Q: What does r2SCAN+SOC give for HfTa2W3 (space group P-3m1) (with the lattice vectors of TiTa2W3)?
A: The density of states within about 0.2 eV of the Fermi level is 0.940 states/eV per atom.

Task: estimate the HSE result for L12 Fe3Ga (space group Pm-3m) (+1.5% shear strain between [001] and [110]).
Answer: density of states within about 0.2 eV of the Fermi level 0.442 states/eV per atom, spin polarisation near the Fermi level -42.89 %, largest spin moment on one atom 3.006 μB, energy relative to the unstrained cell -3.440 meV/atom and shear stress -1.296 GPa
When unstrained Fe3Ga (Fm-3m) is measured, the ordered moment is 2.5 μB (for Fe).

Q: What does LDA give for ordered W0.75Mo0.25N (space group Pm)?
A: The density of states within about 0.2 eV of the Fermi level is 0.680 states/eV per atom.

Q: What does r²SCAN give for ordered W1.5Mo1.5Pt (space group P-4m2)?
A: The density of states within about 0.2 eV of the Fermi level is 0.749 states/eV per atom.